DFT results

trigonal B14C6Mg3N8 in P-3
functional: DFT (r2SCAN)
volume: 9.5 Å³ per atom

hexagonal C12Nb12Sn7Ta12 in P-6m2, (0001) facet
functional: DFT (r2SCAN)
surface energy: 0.34 J/m²

monoclinic Ga2KS4Tl in C2/c
functional: r2SCAN+rVV10
energy of formation: -1.01 eV per atom

rock-salt HfN in Fm-3m, (100) facet
functional: DFT (r2SCAN)
adsorption energy of whole H2 in r2SCAN: -0.14 eV

monoclinic AlInLi2Se3Te in Pc
functional: r2SCAN+rVV10
density: 4.16 g/cm³
energy above competing phases: 25 meV/atom
cohesive energy: 3.57 eV/atom

LiB3N in P-3m1
functional: DFT (r2SCAN)
density: 2.25 g/cm³
energy above competing phases: 264 meV/atom
cohesive energy: 5.43 eV/atom

tetragonal AlLiPt2 in I4/mmm, (101) facet
functional: r2SCAN+rVV10
work function: 3.57 eV

triclinic O9V5 in P-1
functional: DFT (r2SCAN)
bulk modulus: 110 GPa

trigonal Cs3Mo2O24S6Tl in P-3
functional: r2SCAN+U
bulk modulus: 27 GPa

monoclinic Hf2N5Sc2Sr in C2/m
functional: DFT (r2SCAN)
volume: 12.6 Å³ per atom

orthorhombic SnTe in Pnma, (001) facet
functional: DFT (r2SCAN)
surface energy: 0.17 J/m²

rhombohedral Al2GeNiO6 in R3, (10-17) facet
functional: r2SCAN+U
remark: may be polar
surface energy: 1.73 J/m²

rhombohedral Hg3O8Si4 in R-3m
functional: hybrid DFT (HSE06)
calculated band gap: 0.95 eV

trigonal Ge2PbS14Y6 in P3
functional: DFT (r2SCAN)
energy of formation: -1.67 eV per atom

hexagonal GeTh in P6_3/mmc
functional: DFT (r2SCAN)
volume: 29.1 Å³ per atom
measured: GeTh (Fm-3m): volume 27.45 Å³/atom (diffraction)

CsTb5S8 in C2/m
functional: hybrid DFT (HSE06)
remark: 4f levels left out
calculated band gap: 2.98 eV

trigonal AgAsBa2Li2Te2 in P-3m1
functional: DD-RSH-CAM with spin-orbit coupling
calculated band gap: 1.37 eV

V9Hg2B16 in R-3m
functional: DFT (r2SCAN)
mean surface energy of the equilibrium shape: 1.26 J/m²
share of the equilibrium shape on its main form of face: 69 %
flatness of the equilibrium shape: 4.82
elongation of the equilibrium shape: 1
sphericity of the equilibrium shape: 0.63
formation energy of a 5 nm particle: -0.548 eV per atom

tetragonal MoSiTa2 in P4_2/n
functional: DFT (r2SCAN)
energy of formation: -0.40 eV per atom

K2Pd5AlAs2 in I4/mmm
functional: DFT (r2SCAN)
net moment: 0.00 μB per atom

tetragonal O4Rb2SiZn in I-4, (112) facet
functional: r2SCAN+rVV10
surface energy: 0.83 J/m²

Gd2GeO5 in P21/c
functional: DFT (r2SCAN)
volume: 13.7 Å³ per atom

trigonal BaNa2Te2 in P-3m1, Sb-on-Te substitution (Sb_Te)
functional: the study of a defect in HSE06 (with r2SCAN's lattice and size correction)
defect's donor level by HSE06, below the conduction-band bottom: 2.75 eV
defect's acceptor level by HSE06, above the valence-band top: 1.22 eV
defect's deepest level by HSE06, from the nearer band edge: 1.22 eV

monoclinic BiO2Tl in C2/c
functional: DFT (r2SCAN)
net moment: 0.00 μB per atom